First-principles data

With BEEF-vdW, we obtain for Sc3Cd2In (space group #123) (ε_biax = +1.2% in the (100) plane) a mean density of states in a window of roughly ±0.2 eV centred on E_F of 1.061 states/eV per atom, a strain energy of 0.865 meV/atom and an avg. in-plane stress (+ = tension) of 0.559 GPa.

Calculations on FeCo3Cd4 (space group #123) with SevenNet-l3i5 (machine-learned potential) (remark: doubtful: it relaxed to a cell whose proportions differ from the given one's by over 8%) yield a mean atomic volume of 15.8 Å³/atom.

Calculations on Cu2Cr3NbS8 (space group #166) with r2SCAN yield an elastic stiffness coefficient c13 of 65.85 GPa, an elastic stiffness coefficient c33 of 146.3 GPa, an elastic stiffness coefficient c44 of 41.52 GPa, a highest spin moment of any atom of 2.865 μB, a Hill-averaged Poisson ratio of 0.310 and a speed of sound (longitudinal, polycrystalline) of 5.993 km s⁻¹.

With r²SCAN0, we obtain for Sn2Ge6Se6TeS (space group #44) a theoretical band-gap energy of 1.21 eV.

Calculations on Ni2Ir4GaAl (space group #123) with MACE-MPA-0 (machine-learned potential) yield a formation enthalpy of -0.26 eV atom⁻¹.

With PET-OMat-S (machine-learned potential), we obtain for Cd4S3Te (space group C2/m) a mean atomic volume of 23.0 Å³/atom.

Calculations on SrSi4O9 (space group #188) with HSE06 yield a theoretical lowest direct bandgap of 6.595 eV.

With r2SCAN, we obtain for NaCl-type ZnSe an a-axis length of 5.317 Å, a calculated density of 6.380 g/cm^3, a mean distance to the closest neighbouring atom of 2.658 Å and a closest interatomic contact involving zinc of 2.658 Å. In the lab, ZnSe (cubic, F-43m) shows a density of 5.26 g/cm³.

Calculations on Ca3LaTe4 (space group Cmmm) with HSE06 yield a theoretical band-gap energy of 0.00 eV.

With PET-OMat-S+D3(BJ) (machine-learned potential), we obtain for C3S8 (space group P-1) (at 4.5 GPa) a mean atomic volume of 16.3 Å³/atom. Measurements on C3S8 (P-1) at ambient pressure find a volume of 20.98 Å³/atom (diffraction).

Calculations on Ta5Fe4Cu (space group P4/mmm) with PBEsol yield a total magnetic moment per atom of 0.35 μB per atom.

With GW (G0W0 from HSE06), we obtain for POCl3 (space group #31) a theoretical lowest direct bandgap of 8.950 eV and a median energy of optical excitations of 14.78 eV.

Calculations on MnFePtNi5 (space group Amm2) (on the lattice of MnFeCoNi5) with HSEsol yield a theoretical band-gap energy of 0.00 eV.

Calculations on Pt3Ni3Zn2 (space group #47) with PBEsol yield a frequency of the lowest Γ-point optical mode (negative values denote imaginary frequencies) of 82.76 cm^-1.

Calculations on MnB2GeO6 (space group R-3) (spins alternating (10-11) planes) with r2SCAN yield a mean atomic volume of 9.2 Å³/atom.

Calculations on HfPtS4 (space group P-3m1) with rev-vdW-DF2 yield a mean atomic volume of 20.2 Å³/atom.

Calculations on SO3 (space group #14) with r²SCAN+D3(BJ) yield a threshold energy for strong absorption (10 per micrometer) of 7.177 eV, a reflectance at 589 nm of 6.659 %, an optical constant n at 589 nm of 1.696, an extinction coefficient at 589 nm of 0.000, an optical constant n at 193 nm of 2.011 and an extinction coefficient at 193 nm of 0.001.

With WC, we obtain for Mg4HgS2Te3 (space group Cm) an electron effective mass m* of 0.18 mₑ.

With PET-OMAD-S (machine-learned potential), we obtain for CsYCdCl6 (space group #149) a Voigt–Reuss–Hill shear modulus of 4.83 GPa, a Young's modulus (Voigt–Reuss–Hill average) of 12.94 GPa, an elastic stiffness coefficient c11 of 27.68 GPa, an elastic stiffness coefficient c12 of 14.42 GPa, an elastic stiffness coefficient c13 of 10.99 GPa and an elastic stiffness coefficient c33 of 11.32 GPa.

Calculations on PbGeSO6 (space group #149) with PBEsol yield an electron effective mass m* of 0.38 mₑ.

Calculations on SrSnNb2O6 (space group #160) (at 4 GPa) with SevenNet-l3i5 (machine-learned potential) yield a mean atomic volume of 13.7 Å³/atom.

With r2SCAN, we obtain for KGaGeO4 (space group #82) (uniaxial [110] strain of -3%) a mean atomic volume of 16.3 Å³/atom.

Calculations on Pd3Al (space group #139) with PBEsol yield a mean density of states in a window of roughly ±0.2 eV centred on E_F of 0.493 states/eV per atom, an avg. Fermi velocity v_F of 5.014 10⁵ m/s, a Voigt–Reuss–Hill shear modulus of 47.31 GPa, a Young's modulus (Voigt–Reuss–Hill average) of 131.1 GPa, an elastic stiffness coefficient c11 of 213.6 GPa and an elastic stiffness coefficient c12 of 176.5 GPa.

Calculations on ordered Ba0.25Ca0.75Te (space group #65) with PBEsol yield a theoretical band-gap energy of 1.31 eV.